First-principles data

When LiTl₂VO₄ in #36 is calculated with r²SCAN+rVV10, the ρ is 6.88 g/cc, the signed distance to the hull of all other phases (positive above) is 40 meV atom⁻¹ and the cohesive energy is 4.78 eV/atom. When ZnBeGe₂N₄ in #82 is calculated with hybrid DFT (HSE06), the calculated energy gap is 3.86 eV. When Ti₄MoAl₃ (110) in #139 is calculated with DFT (r2SCAN), the E_surf is 2.24 J/m2. We ran DFT (r2SCAN) on Co₂NiPt in #74 and found that its net spin moment is 1.24 μB/atom. When CoF₄ in #2 (element: Li) is calculated with the filling of voids (a learned potential's choice of filling), the number of Li atoms inserted per formula unit is 0.33. We ran PBEsol+DMFT at 600 K on Mg₅Co₂O₇ in #12 (double counting: following, kelvin: 600) and found that its percentage of magnetic-ion-derived states at the poorer edge of the DMFT gap Eg, reported as 0 if Eg is zero or set by a wide band is 89 %. When Ni₄Co₂U₂O₁₁ in #139 is calculated with r²SCAN+U, the volume is 12.4 A^3/atom. We ran PBE+U on Rb₃CrO(CO₃)₂ in #65 and found that its net spin moment is 0.00 μB/atom. When YbZrF₆ in #225 is calculated with DFT (PBEsol), the energy to promote an f electron to empty band states (Hubbard-I limit) is 2.9 eV. We ran DFT (r2SCAN) on LiLu₅S₈ in #12 and found that its relative mass loss Δm/m0 for the first S removal step is 5.6 %. We ran r²SCANh on CuScS₂ in #156 and found that its calculated direct band gap is 2.46 eV and its ρ is 3.94 g/cc. Experiment gives it a smallest direct gap of 2.3 eV (optical absorption). We ran DFT (r2SCAN) on α-Al₂O₃ in #167 and found that its formation energy from the elements is -3.33 eV/atom. Experiment gives it a formation enthalpy of -1675.7 kJ/mol (corundum, single crystal, 298.15 K, combustion calorimetry). When Tl₂AlF₅ in #63 is calculated with DFT (r2SCAN), the volume is 18.2 A^3/atom. In experiments on it, the volume is 19.32 Å³/atom (diffraction). When BaLa₂O₄ in #227 (no spin) is calculated with DFT (r2SCAN), the volume is 20.6 A^3/atom. When La₂Se₃ in #62 is calculated with hybrid DFT (HSE06), the formation energy from the elements is -2.29 eV/atom. As measured, La2Se3 (cubic, I-43d) has a formation enthalpy of -933 kJ/mol (298 K). We ran hybrid DFT (HSE06) on LaCuS₂ in #14 and found that its calculated direct band gap is 2.20 eV.